[PBEsol] Hf2 Mn1 Ni3 in R-3m, uudd state: mean NN distance = 2.560 Å
[MACE-MPA-0 (machine-learned potential)] monoclinic FeNbO4 in P2/c, -1% (001) biaxial strain: volume per atom = 11.3 Å³ per atom; vs experiment: unstrained FeNbO4 (P2/c): volume = 10.82 Å³/atom (diffraction)
[r2SCAN] Hf2 Mo3 in R-3m: formation energy = -0.07 eV/atom
[MACE-MPA-0 (machine-learned potential)] Sn5Si10C in P3m1: lowest optical phonon frequency at Γ (imaginary shown as negative) = 27.11 1/cm